Computed values

According to BLYP, manganese aluminum in Pm-3m has a density of states within about 0.2 eV of the Fermi level of 0.999 states/eV per atom, a mean Fermi velocity of 2.721 10⁵ m/s, a spin polarisation near the Fermi level of -82.33 % and a largest spin moment on one atom of 1.770 μB. Experimentally, MnAl (τ, P4/mmm) has an ordered moment of 1.94 μB (for Mn). At the PBE level, Ti3CuAl2 in P2/m shows a lattice constant a of 4.827 Å, a lattice constant b of 2.861 Å, a lattice constant c of 6.785 Å, a density of 4.628 g/cm³, a mean distance to the nearest neighbour of 2.713 Å and a β of the conventional cell of 91.07 °. According to revPBE, nickel monogermanide in F-43m (remark: doubtful: it includes the strain energy of another functional's geometry) has a formation energy of 0.27 eV per atom. At the PBEsol level, Mg3NiSi2O8 in Pmc21 shows a volume of 10.2 Å³ per atom. According to PET-OMat-S (machine-learned potential), WTaC2 in R-3m has a formation energy of -0.19 eV per atom. According to PBEsol, SrTaNO2 in Ama2 has an energy relative to the I4/mcm structure of -39.69 meV/atom. According to SevenNet-0 (machine-learned potential), a sheet of SnPt2Te6 has a formation energy of -0.35 eV per atom. At the PBEsol level, Fe3Co4Pt in Cmmm (uniaxial [001] strain of +2.4%) shows a magnetic moment of 1.90 μB per atom. According to MACE-MPA-0+D3(BJ) (machine-learned potential), GaAl3O6 in R32 has a volume of 8.9 Å³ per atom. At the PBE level, HfZrTiN3 in Imm2 shows a lattice constant a of 3.166 Å, a lattice constant b of 4.480 Å, a lattice constant c of 9.500 Å, a density of 8.863 g/cm³, a mean distance to the nearest neighbour of 2.211 Å and a shortest distance from Zr to its first shell of neighbours of 2.240 Å. According to LDA, BaCr2As2 in I4/mmm has a magnetic moment of 0.00 μB per atom. At the PBE level, CoFe in P-6m2 (-1% equibiaxial strain in (0001)) shows a calculated band gap of 0.00 eV. When unstrained CoFe (phase not stated) is measured, the band gap is 0 eV (metallic, no gap). At the r2SCAN level, CsLuTi2O6 in Amm2 shows an electron effective mass of 1.72 electron masses. At the PBEsol level, CsCl-type MgRh in Pm-3m shows a density of states within about 0.2 eV of the Fermi level of 0.625 states/eV per atom, a mean Fermi velocity of 5.983 10⁵ m/s, a shear modulus (Hill average) of 62.74 GPa, a Young's modulus (Hill average) of 162.0 GPa, an elastic constant C11 of 185.5 GPa and an elastic constant C12 of 101.2 GPa. At the HSE06@PBE level, silicon(IV) oxide in Pna21 shows a calculated smallest direct gap of 7.461 eV. As measured, SiO2 (P42/mnm) has an optical gap of 8.75 eV (single crystal, 290 K, optical absorption threshold). According to PBE+D3, a two-dimensional structure of ordered GaSe0.5S0.5 has a hole mass (harmonic mean over directions) of 3.302 m_e.